Simulation summary

Experimentally, AlC2Ta3 (P63/mmc) at ambient pressure has a volume of 13.18 Å³/atom (293 K, diffraction). With r2SCAN meta-GGA, we obtain for AlC$_2$Ta$_3$ MAX phase (at 16 GPa) a volume of 12.4 Å³ per atom.

With HSE06 hybrid DFT, we obtain for AlGe$_5$Ni$_4$Ta$_2$ (I4/mmm) a volume of 13.7 Å³ per atom.

With r2SCAN meta-GGA, we obtain for Ge3Si11 (R3m) (+2.4% uniaxial strain along [1-100]) a volume of 21.0 Å³ per atom.

Calculations on AsInSeSn (P3m1) with r2SCAN+D3(BJ) yield a volume of 29.2 Å³ per atom.